Computed values

| Formula | Symmetry | Case | Method | Result | observed |
|---|---|---|---|---|---|
| PbZnTe2 | R3m | -1% biaxial strain in the (0001) plane | DFT-LDA | calculated lowest direct band-gap energy E_dir 0.874 eV | - |
| Mg₂SiS₄ | P3̄m1 | -1% uniaxial strain parallel to [112̄0] | DFT (PBEsol) | calculated lowest direct band-gap energy E_dir 2.240 eV | - |
| HgS | P4₂/mnm | - | HSE06 hybrid DFT | calculated lowest direct band-gap energy E_dir 0.556 eV | HgS (P3121): band gap = 2.0 eV (red form) |
| C11H13ClN2O | P-1 | +0.5% uniaxial strain along [100] | HSE06+D3 | calculated lowest direct band-gap energy E_dir 4.184 eV | - |
| BeZn₂Te₂Se | Cm | - | HSE12 | calculated lowest direct band-gap energy E_dir 2.647 eV | - |
| Ba₂PbMoO₆ | I4/m | - | HSE06 hybrid DFT | calculated lowest direct band-gap energy E_dir 2.371 eV | - |
| Ti₃Ni₃PtAs₄ | Cm | - | HSE06 hybrid DFT | calculated lowest direct band-gap energy E_dir 1.311 eV | - |
| Li2MoTe4 | I-42m | - | GW (G₀W₀@r2SCAN) | calculated lowest direct band-gap energy E_dir 1.573 eV | - |
| WO3 | Pbcn | -2% biaxial strain in the (001) plane | HSEsol | calculated lowest direct band-gap energy E_dir 2.671 eV | unstrained WO3 (P21/c): smallest direct gap = 3.5 eV (direct optical gap, photoelectrochemical) |
| InBN2 | P3m1 | - | QSGW | calculated lowest direct band-gap energy E_dir 2.258 eV | - |
| CuIn3Sb2S2 | P-4m2 | - | HSE06 hybrid DFT | calculated lowest direct band-gap energy E_dir 0.202 eV | - |
| NaSbO₃ | Cmcm | +1% uniaxial strain parallel to [010] | LAK | calculated lowest direct band-gap energy E_dir 1.837 eV | unstrained NaSbO3 (ilmenite, R-3): band gap = 3.6 eV |
| C₄H₁₁NO₂S | Pmn2₁ | +1.12% shear, axes [100] and [001] | evGW0@r2SCAN | calculated lowest direct band-gap energy E_dir 9.836 eV | - |
| Sr2CaBr6 | C2/m | - | r2SCAN0 | calculated lowest direct band-gap energy E_dir 6.510 eV | - |
| ordered Mg₀.₅Cd₀.₅S₀.₇₅Se₀.₂₅ | Pmm2 | - | CAM-B3LYP | calculated lowest direct band-gap energy E_dir 5.622 eV; optical transition energy (median) 10.17 eV | - |
| Lu₂NbVO₈ | C2 | under 4.5 GPa | HSE06 hybrid DFT | calculated lowest direct band-gap energy E_dir 4.133 eV; optical transition energy (median) 8.949 eV | - |
| BSF | Amm2 | - | r2SCAN+D3(BJ) | calculated lowest direct band-gap energy E_dir 3.331 eV | - |
| RbPb₂F₅ | I4/mmm | - | r2SCAN+rVV10 | calculated lowest direct band-gap energy E_dir 4.235 eV | - |
| SrZrSe3 | Pnma | -0.5% uniaxial strain along [001] | HSE12s | calculated lowest direct band-gap energy E_dir 0.880 eV | - |
| ZrS₂ | P6₃mc | - | QSGW | calculated lowest direct band-gap energy E_dir 2.910 eV | - |
| ZrS3 | Cmcm | +0.5% uniaxial strain along [001] | HSE06+D3 | calculated lowest direct band-gap energy E_dir 1.908 eV; directionally averaged hole effective mass (harmonic mean) 0.903 m0; E_strain 0.210 meV/atom; stress along the uniaxial loading direction (positive for tension) 0.707 GPa | unstrained ZrS3 (P21/m): hole mass = 0.87 m_e (along b, nano-ARPES); unstrained ZrS3 (ZrSe3 type, P21/m): smallest direct gap = 2.57 eV (single crystal, E perpendicular to b, optical absorption) |
| C₆Cl₄Te₆Ru₂ | C2/m | under 2 GPa | HSE06 hybrid DFT | calculated lowest direct band-gap energy E_dir 1.834 eV; directionally averaged hole effective mass (harmonic mean) 1.222 m0 | - |
| In4Ga2AlP7 | R3m | -0.5% uniaxial strain along [1-100] | HSE06 hybrid DFT | calculated lowest direct band-gap energy E_dir 1.584 eV | - |
| Sr2MgH6 | P-3m1 | - | M06-SX | calculated lowest direct band-gap energy E_dir 4.820 eV; directionally averaged hole effective mass (harmonic mean) 0.743 m0 | - |